(C4H6O2N2)(C4H4O4) (P-1): theory against experiment

Volume
- experiment: 9.12 Å³/atom (90 K, diffraction)
- calculated, r2SCAN+rVV10: 8.63 Å³/atom